Calculated properties

Formula, Space group, Case, expt., Functional, Remark, ΔEf [eV per atom]
TaMoS4, Pm, "sheet, 1 layer", -, LDA, doubtful: it includes the strain energy of another functional's geometry, -1.11
indium orthotantalate, "Cmc21, #36", -, -, MACE-MPA-0 (machine-learned potential), doubtful: it relaxed to a cell whose proportions differ from the given one's by over 8%, -2.41
Sb4Se3Te3, "Pm, #6", -, -, PBE+D3(BJ), -, -0.16
Na2CdCl4, "Pbam, #55", -, -, PBE+D3, -, -1.68
Al5InP3As3, "Cm, #8", -, -, PBEsol, -, -0.44
Zr2CuSe4, Fd-3m, -, -, PBE, doubtful: it includes the strain energy of another functional's geometry, -1.11
α-tin(II) oxide, -, -, "formation enthalpy = -68.4 kcal/mol (single crystal, 298 K)", MACE-MPA-0 (machine-learned potential), doubtful: it includes the strain energy of another functional's geometry, -1.41
alpha-cristobalite silicon(IV) oxide, -, -, "formation enthalpy = -909.5 kJ/mol (α-cristobalite, 298 K)", r2SCAN, -, -3.05
demicheleite-(Cl) (bismuth thiochloride), -, -, "formation enthalpy = -207.5 kJ/mol (powder, 298 K, decomposition pressure measurements)", PBE+D3(BJ), -, -0.80
La3In4I, I4/mcm, -, -, r²SCAN+D4, doubtful: it includes the strain energy of another functional's geometry, -0.94
Ge2TeSe, Pmc21, "sheet, 1 layer", -, vdW-DF-cx, doubtful: it includes the strain energy of another functional's geometry, -0.03
BaAl2Te4, "I422, #97", -, -, PET-MAD-S 1.6+D3(BJ) (machine-learned potential), -, -1.07
Bi2Sb2SeSTe4, -, sheet, -, r2SCAN, -, -0.25
Al3In3WO12, R3, -, -, r2SCAN, -, -2.44
Sn3Ge5, "Cm, #8", -, -, PBEsol, doubtful: it includes the strain energy of another functional's geometry, 0.10
Mg3Zn2CdTe6, "P31m, #157", -, -, LDA, doubtful: it includes the strain energy of another functional's geometry, -0.59
AgCdSb3, I4mm, -, -, rVV10, -, 0.17
In2Ga2TeSe3, -, sheet, -, r2SCAN, -, -0.59
Mg2HgZnO4, "Amm2, #38", -, -, r²SCAN+rVV10, -, -1.86
W2HfMoSe8, "P1, #1", -, -, rev-vdW-DF2, -, -0.67
InGaNAs, R3m, -, -, PBE, doubtful: it includes the strain energy of another functional's geometry, -0.04
ScInAl2N4, "P2/m, #10", -, -, r2SCAN, doubtful: it includes the strain energy of another functional's geometry, -1.11
NiAsSe, "P213, #198", -, -, SevenNet-l3i5 (machine-learned potential), -, -0.30
Co3NiH4, "Pm-3m, #221", -, -, r2SCAN, doubtful: it includes the strain energy of another functional's geometry, 0.08
TaAsP, "Cm, #8", -, -, PET-MAD-S 1.6 (machine-learned potential), -, -0.62
Hf3ZrCN3, "Amm2, #38", -, -, PET-OMAD-S (machine-learned potential), -, -1.77
copper indium selenide, "P3m1, #156", -, "CuInSe2 (I-42d): formation enthalpy = -200 kJ/mol, or -0.52 eV/atom", PBE, doubtful: it includes the strain energy of another functional's geometry, -0.37
PbGeSe2, "Pmc21, #26", -, -, rVV10, -, -0.39
Cd2ZnSTe2, "P3m1, #156", -, -, PBEsol, -, -0.44
Cr3B4, "Immm, #71", -, "formation enthalpy = -281.2 kJ/mol (orthorhombic, 298 K)", PBEsol, -, -0.51
La2ScTl9, "P-3m1, #164", -, -, LDA, doubtful: it includes the strain energy of another functional's geometry, -0.35
Ti8CN3, Cmmm, -, -, PBEsol, -, -1.30